Calculated properties

Within GGA-PBE, AgCo (space group P6̄m2, no. 187) (magnetic ordering: ferromagnetic) is found to have a volume of 14.7 Å³/atom.
Within rev-vdW-DF2, Ga₂B₂N₃As (space group Pmm2, no. 25) (under 4 GPa) is found to have a volume of 12.8 Å³/atom.
Within GGA-PBE, Mo₃NbTa (space group R3m, no. 160) (+2.4% strain applied along the [11̄00] axis) is found to have a volume of 16.8 Å³/atom.
Within r²SCAN, Sr2InTaO6 (space group C2/m) is found to have a volume of 13.5 Å³/atom. In experiments on it, the volume is 13.61 Å³/atom (diffraction).
Sn₂LaKO₆ (space group P4/mmm, no. 123) (under 7.5 GPa) was studied in GGA-PBE, where its volume equals 13.2 Å³/atom.
Within PET-OMAD-S (machine-learned potential), T′-CuLa₂O₄ is found to have a volume of 14.2 Å³/atom. When CuLa2O4 (Cmce) is measured, the volume is 13.63 Å³/atom (diffraction).
Within PBE+D3(BJ), ordered HfS₁.₂Se₀.₈ (space group P3̄m1, no. 164) (P3̄m1-ordered, unlike-pair fraction 40%) is found to have a volume of 22.6 Å³/atom.
AgNaO (space group I4/mmm, no. 139) was studied in GGA-PBE, where its volume equals 17.9 Å³/atom. In the lab, AgNaO (I4/mmm) shows a volume of 17.43 Å³/atom (diffraction).
RbC₈ (space group P6/mmm, no. 191) (biaxial ε∥ = +2%, (0001) plane) was studied in GGA-PBEsol, where its volume equals 13.6 Å³/atom.
Within AM05, delta-NbN is found to have a volume of 10.4 Å³/atom. Measurements on it find a volume of 10.50 Å³/atom (diffraction).
Within r²SCAN, zinc-blende GaN is found to have a volume of 11.4 Å³/atom. Experiment gives GaN (P63mc) a volume of 11.52 Å³/atom (diffraction).
α-Si₃N₄ (biaxial ε∥ = -2%, (0001) plane) was studied in PET-MAD-S 1.6 (machine-learned potential), where its volume equals 10.1 Å³/atom. In experiments on unstrained Si3N4 (P31c), the volume is 10.49 Å³/atom (diffraction).
Within PBE+D3(BJ), Cd2ZnS2Se (space group P3m1) is found to have a volume of 24.1 Å³/atom.
Ti₃Zr₄HfSi₈ (space group Pm, no. 6) (biaxial ε∥ = +1.5%, (001) plane) was studied in PET-MAD-S 1.6 (machine-learned potential), where its volume equals 16.9 Å³/atom.
Within SevenNet-0 (machine-learned potential), Ni5AuZn6 (space group Pmmm) (+3% biaxial strain in the (100) plane) (remark: doubtful: it relaxed to a cell whose proportions differ from the given one's by over 8%) is found to have a volume of 12.8 Å³/atom.
Ga4TeSe3 (space group P3m1) (-0.75% uniaxial strain along [1-100]) was studied in PET-OMAD-S+D3(BJ) (machine-learned potential), where its volume equals 24.0 Å³/atom.
Within PET-OMat-S (machine-learned potential), AlScBi₂O₆ (space group P4/mmm, no. 123) (under 4 GPa) is found to have a volume of 11.9 Å³/atom.
Nb₂ZnCdS₇ (space group C2, no. 5) was studied in MACE-MPA-0+D3(BJ) (machine-learned potential), where its volume equals 24.0 Å³/atom.
Within MACE-MPA-0 (machine-learned potential), MnTiSr₂O₆ (space group Fm3̄m, no. 225) (biaxial ε∥ = -2.4%, (001) plane) is found to have a volume of 11.6 Å³/atom.
Within PET-OMat-S+D3(BJ) (machine-learned potential), MgSiO₃ (space group C2/m, no. 12) is found to have a volume of 9.2 Å³/atom. Experimentally, MgSiO3 (Pbca) has a volume of 10.41 Å³/atom (diffraction).
Within LDA, Ga₃In₃As₅Sb (space group Cm, no. 8) (+2.25% strain applied along the [010] axis) is found to have a volume of 26.0 Å³/atom.
Within GFN1-xTB (tight binding), AlB₃N₃P (space group Imm2, no. 44) (under 4.5 GPa) is found to have a volume of 10.2 Å³/atom.
Within PBE+D3, AlBNP (space group P6̄m2, no. 187) is found to have a volume of 14.7 Å³/atom.
Si₂C₃ (space group R3m, no. 160) was studied in GFN1-xTB (tight binding), where its volume equals 10.4 Å³/atom.
FeCo (space group Imma, no. 74) was studied in PET-OMat-S (machine-learned potential), where its volume equals 11.4 Å³/atom. Experimentally, FeCo (Pm-3m) has a volume of 11.66 Å³/atom (diffraction).
Ni₄LuP₂ (space group P4₂/mnm, no. 136) was studied in r²SCAN, where its volume equals 12.4 Å³/atom.
Within GGA-PBE, Ni₂YGe (space group Pnma, no. 62) is found to have a volume of 15.9 Å³/atom.
Within AM05, δ′-Ti₂N (space group I4₁/amd, no. 141) (biaxial ε∥ = +0.75%, (001) plane) is found to have a volume of 12.5 Å³/atom. As measured, unstrained Ti2N (I41/amd) has a volume of 12.58 Å³/atom (diffraction).
Bi₄Cu₇Mn (space group Amm2, no. 38) was studied in GGA-PBE, where its volume equals 18.4 Å³/atom.
Within PBE+D3(BJ), AlGaAsSb (space group P3m1, no. 156) (biaxial ε∥ = -1%, (0001) plane) is found to have a volume of 25.3 Å³/atom.
Within r²SCAN+rVV10, hexagonal BN (+1.5% strain applied along the [11̄00] axis) is found to have a volume of 9.0 Å³/atom. In experiments on unstrained BN (P63/mmc), the volume is 9.04 Å³/atom (diffraction).
1T-HfS2 (space group P-3m1) was studied in PBE+D3(BJ) (remark: doubtful), where its volume equals 21.5 Å³/atom.